HSE03 run on HfZrAg in No. 129 finished: density of states N(E) averaged over approximately E_F ± 0.2 eV = 0.729 states/eV per atom
DFT-r2SCAN run on RbZnSb in No. 187 finished: volumetric mass density = 4.464 g cm⁻³, mean distance to the closest neighbouring atom = 3.036 Å, lattice parameter a = 4.543 Å, lattice constant c = 5.674 Å, mean bond length between the Sb site and its 3 nearest neighbours = 2.623 Å
PBEsol+DMFT run on TiMoIr3Co3 in No. 115 finished: long-time d-shell moment in the paramagnet (maximum over sites) = 0.321 μ_B, largest instantaneous d-shell magnetic moment = 1.753 μ_B, effective mass enhancement = 1.366
optB86b-vdW run on InGa2Al2As5 in No. 160 finished: conduction-band effective mass = 0.04 mₑ
DFT-PBEsol run on CsCaP in No. 129, under biaxial strain of +1% in the (001) plane, other dimensions fixed finished: static k value = 13.5
r2SCAN-L run on YScNi2Al4 in No. 38 (remark: doubtful: it includes the strain energy of another functional's geometry) finished: formation enthalpy = -0.66 eV/atom
DFT-PBEsol run on Hf2FeCoAl8 in No. 139 finished: min. optical phonon freq. at Γ (imag. as negative) = 110.8 1/cm
DFT-r2SCAN run on L12 VPt3 finished: V/N = 14.8 Å³/atom; vs measured: volume = 14.49 Å³/atom (diffraction)
DFT-HSE06 run on Sc3CoPd2Ag3Zn3 in No. 44 finished: magnetic moment = 0.11 μB per atom
DFT-HSE06 run on Rb2ZrClBr5 in I4mm finished: formation enthalpy = -1.89 eV/atom
vdW-DF2 run on ordered TaSe0.75S1.25 in No. 8 (remark: doubtful: it includes the strain energy of another functional's geometry) finished: formation enthalpy = -1.06 eV/atom
r2SCAN-L run on PbTiO3 (PTO) in No. 11, (100) plane strained biaxially by +3% finished: V/N = 15.9 Å³/atom; vs measured: unstrained PbTiO3 (P4mm): volume = 12.66 Å³/atom (90 K, diffraction)